Calculated properties

With r2SCAN, we obtain for NiAl7 in C2/m (remark: doubtful: the k-mesh, or the interpolation on it, may be too coarse) a density of states within about 0.2 eV of the Fermi level of 0.386 states/eV per atom. With PBEsol, we obtain for HfSi5N8 in R-3m, No. 166 an energy of formation of -1.02 eV/atom. Calculations on Ag2NiV3O10 in Pm, No. 6 with PBE+U yield a net moment of 0.13 μB/atom. With PBE, we obtain for BaZrIn6 in P4/mmm, No. 123 a density of states within about 0.2 eV of the Fermi level of 0.537 states/eV per atom. With MACE-MPA-0 (machine-learned potential), we obtain for TiNi2Ag in Fm-3m, No. 225 (remark: without LO-TO splitting) a top optical phonon of 200 cm-1. With PET-MAD-S 1.6 (machine-learned potential), we obtain for L12 YIn3 a bulk modulus of 53 GPa. With PBEsol, we obtain for 4H-zinc sulphide in P63mc, No. 186 (started as P63mc (form 2)) a bulk modulus of 79 GPa. Experimentally, ZnS (zincblende, F-43m) has a bulk modulus of 76.9 GPa (experimental value quoted from literature). With PW91, we obtain for AgScPt3O8 in R3m, No. 160 (remark: doubtful) a hole mass (harmonic mean over directions) of 4.610 m_e. Calculations on FeV4TaO12 in Cmmm with PET-OMat-S (machine-learned potential) (remark: not the ground state) yield a volume of 10.7 Å³/atom. With GW (G₀W₀@LDA), we obtain for CaMg2PBi in P3m1, No. 156 (+2.4% biaxial strain in the (11-20) plane) a calculated band gap of 0.71 eV. With AM05, we obtain for TiSnS4 in P-3m1, No. 164 (+1.6% biaxial strain in the (0001) plane, other dimensions held) a calculated smallest direct gap of 0.409 eV. With PBE, we obtain for PtNi3Ga4 in R3, No. 146 (+0.5% biaxial strain in the (0001) plane) a volume of 13.5 Å³/atom. Calculations on ordered Cd0.5Zn0.5S in P-4m2, No. 115 (+1.5% biaxial strain in the (001) plane) with PBEsol yield a static permittivity of 9.7. Calculations on Ru3Ir2Co in C2/m, No. 12 (+1% biaxial strain in the (100) plane) with PBEsol yield a net moment of 0.10 μB/atom. Calculations on InGaO3 in R-3 (+1.6% uniaxial strain along [0001]) with GW (G₀W₀@PBE) yield a calculated band gap of 3.08 eV. Measurements on unstrained InGaO3 (β-Ga2O3 type, C2/m) find a band gap of 3.3 eV (approximate). Calculations on DyNbS4 in I-4m2, No. 119 with PBEsol yield a volume of 23.5 Å³/atom. With r²SCAN+SOC, we obtain for LaAgBiSb in P4/nmm, No. 129 a calculated band gap of 0.00 eV. Calculations on TiNb3Ru8Al4 in R-3m, No. 166 (+1.2% biaxial strain in the (0001) plane) with PBEsol yield a volume of 14.4 Å³/atom. With PBEsol, we obtain for GeSc2Se2Te2 in C2, No. 5 (remark: doubtful: the gap is so narrow that the bands may be inverted) a hole mass (harmonic mean over directions) of 0.273 m_e. Calculations on 2H-WSe2 in P63/mmc (-0.8% uniaxial strain along [1-100]) with B3PW91 yield a calculated smallest direct gap of 2.655 eV. Measurements on unstrained WSe2 (2H, P63/mmc) find a smallest direct gap of 1.71 eV (77 K, A exciton transition energy, exciton binding not added). With rev-vdW-DF2, we obtain for Ge2Al2Te5 in P-3m1, No. 164 (at 1 GPa) (remark: doubtful) a density of states within about 0.2 eV of the Fermi level of 0.134 states/eV per atom. Calculations on ordered Mg0.25Cd0.25Zn0.5O in P1, No. 1 (P1 order with 60% unlike pairs) with PBE yield an energy of formation of -1.62 eV/atom. Calculations on a sheet of InSbTe3 (+0.8% biaxial strain in its plane) with PBEsol yield a mean distance to the nearest neighbour of 2.960 Å, a height between the outermost atoms of 6.997 Å, a shortest distance from Te to its first shell of neighbours of 2.862 Å and a longest distance from Te to its first shell of neighbours of 3.128 Å. Calculations on In3PAs2 in I-4m2, No. 119 with LDA yield a lowest optical phonon at the zone centre (negative if imaginary) of 49.48 cm⁻¹.